First-principles data

r²SCAN predicts that a neutral Ga vacancy defect (Vac_Ga) in Mo2GaN in P63/mmc (at the Ga-rich extreme) has a defect formation enthalpy ΔHf of 0.8 eV. In the lab, Ni2Ge (Pnma) shows a formation enthalpy of -26.3 kcal/mol (298 K). GGA-PBEsol predicts that Ni2Ge in P-62m has a formation energy from the elements of -0.4 eV atom⁻¹. r2SCAN+rVV10 gives PS in P21/c a bulk modulus K of 14 GPa. r²SCAN gives Fe2Si in P-3m1 an average volume per atom of 11 Å^3/atom. r²SCAN gives a (11-20)-oriented MgRh2Sn2 surface in P-3m1 an E_surf of 1.1 J m-2. r2SCAN+rVV10 gives BaAl2Si3S10 in P4/mcc an average volume per atom of 26 Å^3/atom. Experimentally, Sr3SiO (Pnma) has a volume of 25.54 Å³/atom (diffraction). r²SCAN gives Sr3SiO in Pnma an average volume per atom of 26 Å^3/atom. r²SCAN predicts that a (22-1)-oriented TaNb11Si11B surface in P1 has an E_surf of 1.5 J m-2. derived from HSE06, and from the study of a defect (r2SCAN, against HSE06's band edges) predicts that a Mg dopant on a Sc site (Mg_Sc) in Sc6WO12 in R-3 has a distance from the dopant's acceptor transition level to the nearer of the VBM and CBM of 0.97 eV. GGA-PBEsol gives NiPt3Si4 in P21/m a net magnetic moment μ of 0.0 Bohr magnetons per atom. HSE gives KBaZrNbO6 in F-43m a calculated minimum direct band gap of 3.72 eV. r²SCAN predicts that Na2BiSbO6 in P21/c has an average volume per atom of 12 Å^3/atom. HSE gives Na2Li2Ru7Ga2Al6 in Cmcm a calculated band-gap energy of 0.0 eV. r2SCAN+rVV10 predicts that a (0001)-oriented Rb2Sc6Te9 surface in P63/mcm has an E_surf of 0.3 J m-2. r²SCAN gives Ni2ZrSb in P63/mmc an average volume per atom of 16 Å^3/atom. r²SCAN predicts that CaBiZnVO6 in Pnma has a formation energy from the elements of -2.3 eV atom⁻¹.